Computed values

Nb4VCrC2N4 in Cm
functional: PBEsol
theoretical electronic band gap: 0.00 eV

alpha-PbO in P4/nmm
functional: r²SCAN+rVV10
cell volume per atom: 19.8 Å³/atom
experimental value: volume = 19.64 Å³/atom (diffraction)

SnGeO4 in Cmmm, +3% biaxial strain in the (001) plane
functional: rigid-ion Morse (force field)
cell volume per atom: 11.1 Å³/atom

AgCd2GaSe4 in I-42m
functional: r2SCAN
hole effective mass m_h* harmonically averaged over directions: 0.276 m_e

Ti2VMoC4 in R3m
functional: BEEF-vdW
density of states within about 0.2 eV of the Fermi energy: 0.481 states/eV per atom

TiSe in P-6m2, on the lattice of TiS
functional: r2SCAN
average nearest-neighbor distance: 2.477 Å
Se-site bond length averaged over the 6 nearest neighbours: 2.477 Å

CaCu in Cmcm
functional: r2SCAN
cell volume per atom: 23.6 Å³/atom

LiGaO2 in I4_1/amd
functional: PBEsol
theoretical electronic band gap: 3.39 eV
experimental value: LiGaO2 (orthorhombic, Pna21): band gap = 5.6 eV

Ba2IrZnN in P4/mmm
functional: r2SCAN
density of states within about 0.2 eV of the Fermi energy: 0.439 states/eV per atom

Na3AlP2 in Ibam
functional: PBEsol
lowest optical phonon frequency at Γ (imaginary shown as negative): 65.02 cm⁻¹

Cd2Mg2SSe3 in Amm2
functional: HSE06
theoretical electronic band gap: 2.55 eV

MgTi4AlC2 in P-6m2
functional: r²SCAN+SOC
ΔH_f: -0.70 eV per atom

GaAl4P2As3 in I-4m2, -0.75% uniaxial strain along [110]
functional: GFN1-xTB (tight binding)
strain energy per atom: 0.210 meV per atom
uniaxial stress (tension positive): -0.416 GPa

B5N4As in I-4
functional: r2SCAN
ΔH_f: -0.57 eV per atom

CuPt-ordered GaP0.5As0.5, +0.5% biaxial strain in the (0001) plane
functional: r2SCAN
(0001) out-of-plane strain: -0.210 %

Mg4IrAuIn2 in P-6m2
functional: optB88-vdW
theoretical electronic band gap: 0.00 eV